Calculated properties

* cyclohexasulfur (sulphur), at 8 GPa: LDA (VWN) theoretical band gap 1.4 eV; vs measured: S (native sulfur, Fddd) at ambient pressure: band gap = 2.6 eV (approximate)
* MgCdAgInS4 (Cm), +3.6% shear strain between [001] and [010]: hybrid DFT (HSE06) theoretical band gap 1.6 eV
* FeCo2NiPd (P-1), P-1 ordering, 80% unlike pairs: DFT (r2SCAN) theoretical band gap 0.0 eV
* Cu3NbSe3Te (R3m): DD-RSH-CAM theoretical band gap 2.3 eV
* AgLaO2 (R-3m): hybrid DFT (HSE06) theoretical band gap 4.3 eV
* Pt3SSe5 (P31m): vdW-DF3-opt1 theoretical band gap 0.0 eV
* Al2Te3 (aluminium telluride) (I41md): hybrid DFT (HSE06) theoretical band gap 2.5 eV; vs measured: Al2Te3 (phase not stated): band gap = 2.4 eV
* HoSH (P-6m2): v2-sregTM theoretical band gap 0.0 eV
* WSe2 (P-6m2), -1.5% biaxial strain in the (0001) plane: r2SCAN+rVV10 theoretical band gap 1.3 eV; vs measured: unstrained WSe2 (layer-type, P63/mmc): band gap = 1.2 eV
* Nb2Sn2S7Se (P3m1): hybrid DFT (HSE06) theoretical band gap 0.0 eV
* RuRhNi2Cu8 (I4/mmm): optB88-vdW theoretical band gap 0.0 eV
* C22H19NOSe (P1): rVV10 theoretical band gap 1.9 eV
* Y5P4S (Immm): hybrid DFT (HSE06) theoretical band gap 0.0 eV
* SrPbMgH6 (P3m1): DFT (r2SCAN) theoretical band gap 1.9 eV
* ZnSiSbP (I212121): r2SCAN0 theoretical band gap 1.9 eV
* NiAgSn2 (P21/m), on the lattice of NiCuSn2: HSE12s theoretical band gap 0.0 eV
* Zr4AlCN4 (Imm2), same cell size and shape as Zr4CrCN4: N12 theoretical band gap 0.0 eV
* NbRuCoPt (Pmmm), under biaxial strain of +1.5% in the (001) plane: hybrid DFT (HSE06) theoretical band gap 0.0 eV
* BaMnNiAs2 (I-4m2), up-up-down spin configuration: DFT (LDA) theoretical band gap 0.0 eV
* Cs3Cu2I (P4/mmm): DFT (LDA) theoretical band gap 0.0 eV
* Ba2AgAu4Sb3 (P-4m2), uniaxially strained by +2.25% along [110], zero transverse strain: hybrid DFT (HSE06) theoretical band gap 0.0 eV
* CuNbO3 (P21/c), under biaxial strain of +1% in the (001) plane: evGW@r2SCAN theoretical band gap 1.7 eV; vs measured: unstrained CuNbO3 (C2/m): band gap = 2.0 eV
* CaAgBi (P63mc), at 6 GPa: r2SCAN+SOC theoretical band gap 0.0 eV
* La2CoO4 (Cmce), spins ferromagnetic: TM theoretical band gap 0.0 eV